{"formula": "Ir2BaO6", "sg": "P-31m", "xc": "PET-OMat-S (machine-learned potential)", "Hill shear modulus [GPa]": 34.18, "Young's modulus (Voigt–Reuss–Hill average) [GPa]": 90.81, "elastic modulus C11 [GPa]": 181.1, "elastic modulus C12 [GPa]": 106.9, "elastic modulus C13 [GPa]": 50.90, "elastic modulus C33 [GPa]": 92.13}
{"formula": "NiRhY2", "sg": "P4/mmm", "xc": "HSE", "remark": "without LO-TO splitting", "highest phonon wavenumber at q = 0 (without LO–TO splitting) [cm^-1]": 208}
{"formula": "BaCN2 (barium cyanamide)", "sg": "R-3m", "case": "(0001) biaxial strain, ε = -1%", "xc": "evGW0@r²SCAN", "calculated energy gap [eV]": 4.69}
{"formula": "LiCu2VSe4", "sg": "P-42m", "xc": "HSE", "calculated energy gap [eV]": 1.63}
{"formula": "Ni3Ca2P4", "sg": "P-4m2", "xc": "PET-OMat-S (machine-learned potential)", "lowest Γ-point phonon frequency excluding acoustic modes (imaginary reported as negative) [cm^-1]": 116.6}
{"formula": "AlInO3", "sg": "R3m", "xc": "DFT-LDA", "remark": "without LO-TO splitting", "highest phonon wavenumber at q = 0 (without LO–TO splitting) [cm^-1]": 671}
{"formula": "ZnS (zinc sulfide)", "sg": "P6_3mc", "observed": "ZnS (8-layer polytype, P63mc): volume 19.71 Å³/atom (diffraction)", "xc": "Stillinger-Weber (force field)", "atomic volume [Å³ per atom]": 19.7}
{"formula": "white tin (tin)", "case": "-0.5% axial strain in the [001] direction", "xc": "DFT-LDA", "lowest Γ-point phonon frequency excluding acoustic modes (imaginary reported as negative) [cm^-1]": 47.50}
{"formula": "MgCN2", "sg": "R-3m", "xc": "M05-2X", "calculated direct gap E_g,dir [eV]": 8.342}
{"formula": "TaLiO2", "sg": "P6_3/mmc", "xc": "PET-OMat-S+D3(BJ) (machine-learned potential)", "Hill shear modulus [GPa]": 102.7, "Young's modulus (Voigt–Reuss–Hill average) [GPa]": 253.2, "elastic modulus C11 [GPa]": 451.5, "elastic modulus C12 [GPa]": 130.4, "elastic modulus C13 [GPa]": 31.81, "elastic modulus C33 [GPa]": 238.2}
{"formula": "Hg2Zn3CdS5Se", "sg": "Cm", "case": "(001) biaxial strain, ε = +3.6%", "xc": "HSE", "calculated direct gap E_g,dir [eV]": 1.312, "strain-induced change in total energy [meV per atom]": 20.54, "average in-plane normal stress (+ tensile, − compressive) [GPa]": 3.834}
{"formula": "Pd3InCu2", "sg": "P-3m1", "xc": "WC", "average DOS within approximately ±0.2 eV of the Fermi level [states/eV per atom]": 0.535}
{"formula": "Mg5STe4", "sg": "R3m", "xc": "GW (G₀W₀@r²SCAN)", "calculated direct gap E_g,dir [eV]": 3.398}
{"formula": "AlCu2Pt", "sg": "F-43m", "xc": "WC", "average DOS within approximately ±0.2 eV of the Fermi level [states/eV per atom]": 0.313, "mean carrier speed at the Fermi energy [10⁵ m/s]": 10.29}
{"formula": "rocksaline MoMgN2", "case": "-0.8% axial strain in the [11-20] direction", "xc": "PET-OMat-S+D3(BJ) (machine-learned potential)", "strain-induced change in total energy [meV per atom]": 1.086, "uniaxial stress (+ tensile, − compressive) [GPa]": -4.431}
{"formula": "LaOBr (lanthanum oxybromide)", "sg": "P4/nmm", "case": "pressurized to 1.5 GPa", "observed": "LaOBr (P4/nmm) at ambient pressure: volume 21.07 Å³/atom (diffraction)", "xc": "LDA+SOC", "atomic volume [Å³ per atom]": 19.6}
{"formula": "Mg3Sc4Rh", "sg": "P4/mmm", "xc": "PBEsol+DMFT", "largest persistent d-electron local moment in the paramagnet [Bohr magnetons]": 0.067, "maximum instantaneous local moment of a d shell [Bohr magnetons]": 1.194, "mass enhancement factor": 1.012}
{"formula": "GaCaH5", "sg": "P2_1", "case": "(001) biaxial strain, ε = +3%", "xc": "r²SCAN", "strain-induced change in total energy [meV per atom]": 4.443, "average in-plane normal stress (+ tensile, − compressive) [GPa]": 2.152}
{"formula": "SnCu2Te3", "sg": "Imm2", "xc": "GGA-PBEsol", "atomic volume [Å³ per atom]": 28.0}
{"formula": "WNbSe4", "sg": "P2/m", "xc": "rVV10", "remark": "without LO-TO splitting", "highest phonon wavenumber at q = 0 (without LO–TO splitting) [cm^-1]": 290}
{"formula": "Zn3Zr2Si", "sg": "Pmm2", "xc": "GGA-PBEsol", "lowest Γ-point phonon frequency excluding acoustic modes (imaginary reported as negative) [cm^-1]": 94.05}
{"formula": "ordered Ta0.75Nb0.25AsO", "sg": "P1", "xc": "MACE-MPA-0 (machine-learned potential)", "Hill shear modulus [GPa]": 33.24, "Young's modulus (Voigt–Reuss–Hill average) [GPa]": 91.33, "Poisson's ratio (Voigt–Reuss–Hill average)": 0.374, "polycrystalline longitudinal sound velocity [km/s]": 4.372, "aggregate shear-wave velocity V_S [km/s]": 1.962, "Debye temperature derived from elastic moduli [K]": 261.4}
{"formula": "PbZrO4", "sg": "I-4m2", "xc": "GGA-PBEsol", "remark": "doubtful", "κ_L along the c axis at room temperature [W/m-K]": 2.950}
{"formula": "InCu2Sr2", "sg": "Immm", "xc": "GGA-PBEsol", "formation energy [eV/atom]": -0.18}